Simulation summary

rhombohedral TiNbRu$_{4}$Al$_{2}$ [R-3m] by r²SCAN → density of states within about 0.4 eV of the Fermi level 0.452 states/eV per atom
α-Al$_{2}$O$_{3}$ [R-3c], Zr on the Al site (Zr$_{Al}$), site fraction 1/16 by SCAN → net spin moment of the cell 1 μB, largest spin moment on one atom 0.719 μB
(1 0 0)-oriented orthorhombic Ni$_{2}$InSb surface [Pmn2$_{1}$], 3.8 Å thick film by SevenNet-0 (machine-learned potential) → surface energy 0.76 J/m2
orthorhombic VOCl [Pmmn], at a (001) biaxial strain of +1.5% by B3LYP+D3(BJ)-ATM → computed widest gap near the Fermi level 2.619 eV, computed gap between filled and empty levels 2.619 eV, largest spin moment on one atom 1.544 μB; vs experiment: unstrained VOCl (orthorhombic layered oxyhalide (FeOCl type), Pmmn): band gap 2.0 eV (optical absorption); unstrained VOCl (orthorhombic, Pmmn): ordered moment 1.48 μB (for V, 4 K)
orthorhombic ScPb$_{2}$NbO$_{6}$ [Amm2], neutral missing Pb atom (v$_{Pb}$), 30-atom simulation cell, with respect to the elemental phases by GGA-PBE → defect formation energy 4.36 eV
tuite (Ca$_{3}$P$_{2}$O$_{8}$) by LDA (remark: doubtful: it includes the strain energy of another functional's geometry) → energy of formation -3.27 eV/atom; vs experiment: Ca3P2O8 (β (low-temperature form), R3c): formation enthalpy -984.9 kcal/mol (298 K)
Ge9Si [R3m], neutral Ge vacancy (site 2 of 9), 30-atom cell by GGA-PBEsol → mean outward shift of the defect site's first shell of neighbours -0.413 Å, largest shift of a host atom 0.448 Å
(11-20)-oriented rhombohedral ordered CdSe$_{0.5}$Te$_{0.5}$ surface [R3m], 11.1 Å thick film by GGA-PBE (remark: doubtful: it includes the strain energy of another functional's geometry) → surface energy 0.20 J/m2
rock salt GdS by PBE+D4+U (remark: not the ground state) → net moment 3.55 μB/atom
monoclinic Mg$_{2}$SiGeO$_{6}$ [Cm] by revPBE (remark: doubtful: it includes the strain energy of another functional's geometry) → energy of mixing from MgSiO3 and MgGeO3 in the C2/m structure 15.29 meV/atom
(0 1 0)-oriented monoclinic Sc$_{2}$InGaN$_{4}$ surface [P2$_{1}$/m], 4.7 Å thick film by GGA-PBEsol → electron affinity 4.17 eV
orthorhombic MgZn$_{2}$O$_{3}$ [Cmc2$_{1}$], neutral missing O atom (v$_{O}$) (site 3 of 3), 24-atom supercell by HSE06@PBE → computed widest gap near the Fermi level 2.379 eV, computed gap between filled and empty levels 2.379 eV; vs experiment: MgZn2O3 (alloy, P63mc): band gap 3.99 eV (film, optical transmission)
(0 1 0)-oriented orthorhombic ordered Ge$_{0.5}$Si$_{0.5}$O$_{2}$ surface [Cmmm], 12.3 Å thick film by HSE06@PBE → ionization energy 9.13 eV
beta-Sn$_{3}$N$_{4}$, C on the N site (C$_{N}$) (site 1 of 2), 12.5% C substitution by revTPSS → computed gap between filled and empty levels 0.000 eV
tetragonal GaP [I-4m2], Zn on the Ga site (Zn$_{Ga}$), 1-in-16 doping, with +2.4% equibiaxial strain parallel to (001) by LDA (remark: doubtful: it includes the strain energy of another functional's geometry) → substitution energy 0.82 eV
(11-20)-oriented rhombohedral In$_{2}$Ga$_{3}$As$_{4}$Sb surface [R3m], 6.3 Å thick film by r²SCAN → ionization energy 5.13 eV
cubic TiNb$_{3}$C$_{4}$ [Pm-3m] by GGA-PBEsol → density of states within about 0.4 eV of the Fermi level 0.341 states/eV per atom, energy of mixing from TiC and NbC in the Fm-3m structure -16.97 meV/atom
Ta4WTiC6 [C2/m], (010) surface, 9.4 Å film by GGA-PBE → surface energy 3.27 J/m2
tetragonal Ta$_{2}$TiC$_{3}$ [I4/mmm], Nb on the Ti site (Nb$_{Ti}$), site fraction 1/5 by SevenNet-l3i5 (machine-learned potential) → substitution energy 0.90 eV
(1 0 0)-oriented tetragonal Sr$_{2}$HfTiO$_{6}$ surface [I4/m], 11.1 Å thick film by LDA → ionization energy 6.56 eV
tetragonal Nb$_{3}$B$_{2}$ [P4/mbm], C on the B site (C$_{B}$), site fraction 1/12 by GGA-PBEsol (remark: doubtful: it includes the strain energy of another functional's geometry) → substitution energy 0.97 eV
α-SnO [P4/nmm] by rev-vdW-DF2 → volume 17.9 Å³/atom; vs experiment: volume 17.46 Å³/atom (diffraction)
(1 0 0)-oriented orthorhombic SrCu$_{2}$O$_{3}$ surface [Cmmm], 7.8 Å thick film by r²SCAN → computed band gap 0.15 eV
IrCoAl$_{2}$, (110)-oriented film, around 8 angstroms thick, outermost aluminum swapped out for platinum by GGA-PBE → net moment 0.36 μB/atom